Simulation summary

## alpha-MnNaO2
r2SCAN+U results
largest atom-resolved magnetic moment: 3.32 Bohr magnetons
saturation magnetisation μ_0M_s: 0.00 T
energy of the lowest non-ferromagnetic order relative to the ferromagnetic state: -48 meV per magnetic atom
measured: ordered moment 2.92 μB (for Mn, neutron powder diffraction)

## lanthanum cobalt hydride LaCoH3 in Pm-3m
r2SCAN results
largest atom-resolved magnetic moment: 1.23 Bohr magnetons
saturation magnetisation μ_0M_s: 0.00 T
abs(P(E_F)): 0.0 %
energy of the lowest non-ferromagnetic order relative to the ferromagnetic state: -177.6 meV per magnetic atom

## intermetallic TiPtGa in P63/mmc
r2SCAN+rVV10 results
largest atom-resolved magnetic moment: 0.39 Bohr magnetons
saturation magnetisation μ_0M_s: 0.00 T
abs(P(E_F)): 0.0 %
energy of the lowest non-ferromagnetic order relative to the ferromagnetic state: -8 meV per magnetic atom

## magnesium iron aluminum hydride MgFeAlH6 in F-43m
r2SCAN results
largest atom-resolved magnetic moment: 0.55 Bohr magnetons
saturation magnetisation μ_0M_s: 0.17 T
abs(P(E_F)): 71 %
energy of the lowest non-ferromagnetic order relative to the ferromagnetic state: 48 meV per magnetic atom

## LuMnSb in R3m
r2SCAN results
largest atom-resolved magnetic moment: 3.32 Bohr magnetons
abs(P(E_F)): 98 %

## Cs6LiPb8 in R-3
r2SCAN+rVV10 results
largest atom-resolved magnetic moment: 0.06 Bohr magnetons
saturation magnetisation μ_0M_s: 0.01 T
abs(P(E_F)): 63 %

## lithium nickel nitride LiNiN in P4/mmm
r2SCAN+rVV10 results
largest atom-resolved magnetic moment: 0.64 Bohr magnetons
saturation magnetisation μ_0M_s: 0.00 T
abs(P(E_F)): 0.0 %
energy of the lowest non-ferromagnetic order relative to the ferromagnetic state: -13 meV per magnetic atom

## CaCu5-type LaNi5 in P6/mmm
PBEsol results
remark: the magnetic order is undecided
largest atom-resolved magnetic moment: 0.33 Bohr magnetons
saturation magnetisation μ_0M_s: 0.18 T
abs(P(E_F)): 25 %
energy of the lowest non-ferromagnetic order relative to the ferromagnetic state: 3 meV per magnetic atom

## ThBi in Pm-3m
r2SCAN results
largest atom-resolved magnetic moment: 0.40 Bohr magnetons
saturation magnetisation μ_0M_s: 0.15 T
abs(P(E_F)): 3 %

## thorium technetium germanide ThTc2Ge2 in I4/mmm
r2SCAN results
remark: the magnetic order is undecided
largest atom-resolved magnetic moment: 0.32 Bohr magnetons
saturation magnetisation μ_0M_s: 0.00 T
abs(P(E_F)): 0.0 %
energy of the lowest non-ferromagnetic order relative to the ferromagnetic state: -2 meV per magnetic atom

## intermetallic Ac2RuZn in P4/mmm
r2SCAN results
largest atom-resolved magnetic moment: 0.54 Bohr magnetons
saturation magnetisation μ_0M_s: 0.04 T
abs(P(E_F)): 20 %
energy of the lowest non-ferromagnetic order relative to the ferromagnetic state: 6.5 meV per magnetic atom

## CaY5Cu2Zn2 in P4/mmm
r2SCAN results
largest atom-resolved magnetic moment: 0.14 Bohr magnetons
saturation magnetisation μ_0M_s: 0.05 T
abs(P(E_F)): 24 %

## cesium chromium iodide CsCrI3 in C2/c
r2SCAN+rVV10 results
largest atom-resolved magnetic moment: 3.67 Bohr magnetons
saturation magnetisation μ_0M_s: 0.00 T
energy of the lowest non-ferromagnetic order relative to the ferromagnetic state: -9 meV per magnetic atom
measured: CsCrI3 (β, Pbcn): ordered moment 3.16 μB (for Cr, 1.2 K, neutron diffraction)

## CuFe3O6 in C2/m
r2SCAN+U results
largest atom-resolved magnetic moment: 3.93 Bohr magnetons
saturation magnetisation μ_0M_s: 1.41 T
abs(P(E_F)): 100 %
energy of the lowest non-ferromagnetic order relative to the ferromagnetic state: 21 meV per magnetic atom

## sodium iridium oxide NaIr2O6 in P-31m
r2SCAN results
largest atom-resolved magnetic moment: 0.19 Bohr magnetons
saturation magnetisation μ_0M_s: 0.00 T
abs(P(E_F)): 0.0 %
energy of the lowest non-ferromagnetic order relative to the ferromagnetic state: -6 meV per magnetic atom

## C15 Ru2La in Fd-3m
r2SCAN results
remark: the magnetic order is undecided
largest atom-resolved magnetic moment: 0.18 Bohr magnetons
saturation magnetisation μ_0M_s: 0.06 T
abs(P(E_F)): 43 %
energy of the lowest non-ferromagnetic order relative to the ferromagnetic state: 2 meV per magnetic atom

## cobalt manganese iron oxide CoMnFe2O6 in R3
r2SCAN+U results
largest atom-resolved magnetic moment: 3.90 Bohr magnetons
saturation magnetisation μ_0M_s: 0.00 T
energy of the lowest non-ferromagnetic order relative to the ferromagnetic state: -112 meV per magnetic atom

## yttrium platinum telluride Y4PtTe3 in Pm-3m
r2SCAN+rVV10 results
largest atom-resolved magnetic moment: 0.14 Bohr magnetons
saturation magnetisation μ_0M_s: 0.07 T
abs(P(E_F)): 21 %
energy of the lowest non-ferromagnetic order relative to the ferromagnetic state: 11 meV per magnetic atom

## europium tin fluoride Eu2SnF6 in P-3m1
r2SCAN+rVV10 results
remark: the magnetic order is undecided
largest atom-resolved magnetic moment: 6.72 Bohr magnetons
saturation magnetisation μ_0M_s: 1.12 T
abs(P(E_F)): 85 %
energy of the lowest non-ferromagnetic order relative to the ferromagnetic state: 0.0 meV per magnetic atom

## vanadium chromium phosphide VCrP2 in P-6m2
r2SCAN results
largest atom-resolved magnetic moment: 0.96 Bohr magnetons
saturation magnetisation μ_0M_s: 0.00 T
abs(P(E_F)): 0.0 %
energy of the lowest non-ferromagnetic order relative to the ferromagnetic state: -8.3 meV per magnetic atom

## YRu2 in Fd-3m
r2SCAN results
remark: the magnetic order is undecided
largest atom-resolved magnetic moment: 0.20 Bohr magnetons
saturation magnetisation μ_0M_s: 0.07 T
abs(P(E_F)): 44 %
energy of the lowest non-ferromagnetic order relative to the ferromagnetic state: 3 meV per magnetic atom

## intermetallic MnIrAl2 in P4/mmm
r2SCAN results
largest atom-resolved magnetic moment: 2.91 Bohr magnetons
saturation magnetisation μ_0M_s: 0.57 T
abs(P(E_F)): 24 %
energy of the lowest non-ferromagnetic order relative to the ferromagnetic state: 23 meV per magnetic atom

## intermetallic Nb4FeBe in P4/mcc
r2SCAN results
largest atom-resolved magnetic moment: 2.09 Bohr magnetons
saturation magnetisation μ_0M_s: 0.00 T
abs(P(E_F)): 0.0 %
energy of the lowest non-ferromagnetic order relative to the ferromagnetic state: -28.3 meV per magnetic atom

## NdRh3B in Pm-3m
r2SCAN results
remark: 4f moments left out; the magnetic order is undecided
largest atom-resolved magnetic moment: 0.23 Bohr magnetons
saturation magnetisation μ_0M_s: 0.10 T
abs(P(E_F)): 18 %
energy of the lowest non-ferromagnetic order relative to the ferromagnetic state: 3 meV per magnetic atom
measured: saturation moment per atom 0.46 μB (polycrystal, magnetization at 2 K in 120 kOe)